Computed values

We ran DFT-PBEsol on Pt substituting for Ni in Ni2AgSn4 in R-3m (1 in 8) and found that its cell length a is 4.239 Å, its lattice parameter c is 26.67 Å, its ⟨d⟩ from the doped site to its 8 NNs is 2.730 Å and its relative change in mean atomic volume is 1.572 %.

We ran DFT-PBEsol on the orthorhombic CoSn4 (110) surface in Ccce (10.9 Å thick film) and found that its average nearest-neighbor distance is 2.560 Å, its height difference between the highest and lowest nuclei in the film is 9.902 Å and its minimum distance between any two atoms is 2.536 Å.

We ran DFT-PBEsol on the (11-20) surface of Pt3Ni4 in R-3m (5.3 Å film) and found that its magnetic moment is 0.51 Bohr magnetons per atom.

When the rhombohedral Co2Al3 (10-11) surface in R-3m (4.7 Å thick film) is calculated with DFT (LDA) (remark: doubtful), the degree of spin polarisation around E_F is -33.40 %.

We ran DFT-PBEsol on neutral interstitial Ru (Ru_i) in 6H-perovskite Ba3CaRu2O9 (supercell size: 30 atoms, reference: pure elements) (remark: not the ground state) and found that its ΔE_f is 3.41 eV.

When a (10-11) film of Ta7Cr6 (about 8 Å thick, with Fe for the outermost Cr) is calculated with DFT-PBEsol, the work function φ is 4.26 eV.

When neutral Ni on the Al site (Ni_Al) (site 3 of 3) in tetragonal Sc2NiAl8 in P4/mmm (supercell size: 44 atoms, reference: pure elements) is calculated with PET-OMat-S (machine-learned potential), the ΔE_f is -0.11 eV.

When the tetragonal CaPd2PAs (100) surface in I4mm (6.3 Å thick film) is calculated with DFT-r2SCAN, the average nearest-neighbor distance is 2.490 Å, the height difference between the highest and lowest nuclei in the film is 4.791 Å and the minimum distance between any two atoms is 2.310 Å.

We ran r2SCAN+SOC on the (10-10) surface of HfZrSn in P-62m (6.7 Å film) and found that its work function φ is 3.94 eV.

When a neutral Sb vacancy (site 3 of 3) in Co4AsSb3 in Pmm2 (32-atom cell) is calculated with DFT-PBEsol, the D(E) averaged from about 0.4 eV below to about 0.4 eV above E_F is 0.801 states/eV per atom.

When a neutral Zn monovacancy (V_Zn) (site 1 of 2) in tetragonal Ru4Zn2GaGe in P4/mmm (supercell of 32 atoms) is calculated with r2SCAN+SOC, the D(E) averaged from about 0.4 eV below to about 0.4 eV above E_F is 1.047 states/eV per atom.

We ran rVV10 on a Zn atom occupying an Al lattice site (Zn_Al) (site 1 of 3) in trigonal InGa4Al3Se8 in P3m1 (1 out of 12) (remark: doubtful: the moment doesn't fit the electron count, so bands are partly filled on this k-mesh) and found that its net spin magnetic moment per cell is 0.550 μB and its max. atomic spin moment m_s is 0.036 μB.

We ran DFT-PBEsol on ScFeGe in P4/nmm and found that its cell length a is 3.744 Å and its lattice parameter c is 6.617 Å.

We ran HISS on the monoclinic Ba2In2Bi2P (010) surface in C2/m (4.3 Å thick film) and found that its work function φ is 3.45 eV.

We ran DFT-HSE06 on the (11-20) surface of MgZn3Se3Te in R3m (10.3 Å film) and found that its E_vac − E_CBM is 3.39 eV.

When Sr2LaFe3O9 (P-3c1) is measured, the ordered moment is 2.53 μB (for Fe, 5 K, neutron powder diffraction). We ran DFT-HSE06 on trigonal Sr2LaFe3O9 in P-3m1 and found that its max. atomic spin moment m_s is 3.818 μB.